Simulation summary

With r2SCAN, we obtain for Rb2ZnTe2 in Pmmn an electronic permittivity of 4.54. Calculations on ZrCl in P-3m1 with r²SCAN, from the Fermi surface yield a mean plasma frequency of 2.35 eV. With r²SCAN+rVV10, we obtain for TeSe2O6 in P-3 a formation energy of -0.79 eV per atom. Calculations on Mg2Ga2Se5 in P-3m1 with r²SCAN+rVV10 with independent particles and r²SCAN+rVV10's gap yield an electronic permittivity by independent particles of 6.82 and a spread of the onset of absorption between polarisations of 0.36 eV. With r²SCAN+U, we obtain for Ac2CoFeO6 in Fm-3m a net magnetic moment of 0.00 μB per atom. With r²SCAN+rVV10, we obtain for Sr2CuNTe in P4/mmm a net magnetic moment of 0.00 μB per atom. With r²SCAN, averaged at 300 K, we obtain for spinel Y2CdS4 a mean hole mass of 1.09 mₑ. Calculations on LuInGa2 in P4/mmm with PBEsol yield a phonon-limited resistivity at 300 K along the best direction of 9.32 μΩ cm, a ratio of the highest to the lowest resistivity by direction of 1.45 and a resistivity at 300 K of a square wire 8 nm wide of 19.6 μΩ cm. Calculations on BaRh3Zn2 in P6/mmm with r2SCAN yield a volume of 18.1 Å³ per atom. Calculations on ErS in Fm-3m with PBEsol, at 300 K with vibrations yield a volume at 300 K with vibrations by PBEsol of 19.75 Å³ per atom. When it is measured, the volume is 20.15 Å³/atom (diffraction). With r²SCAN+U fit to orders, we obtain for Li2AgFeF6 in R3 (transition: Néel) a Curie-Weiss temperature by the fit to orders of -5 K. Calculations on ZrOI2 in Immm with r²SCAN+rVV10 yield a density of 5.07 g/cm³, an energy above competing phases of 170 meV/atom and a cohesive energy of 4.85 eV/atom.